B1 CHf / DFT-PBE / theoretical density: 12.51 g/cc / average nearest-neighbor distance ⟨d$_{NN}$⟩: 2.329 angstrom / unit-cell parameter a: 4.659 angstrom / mean Hf-site bond distance (CN = 6): 2.329 angstrom [measured: density 12.7 g/cm³ (ceramic, 298 K), a = 4.64 Å (powder, X-ray diffraction)]
rhombohedral BaTiO3 (R3m), +2% biaxial strain in the (0001) plane / GLLB-SC / hole effective mass m$_h$* harmonically averaged over directions: 1.592 m₀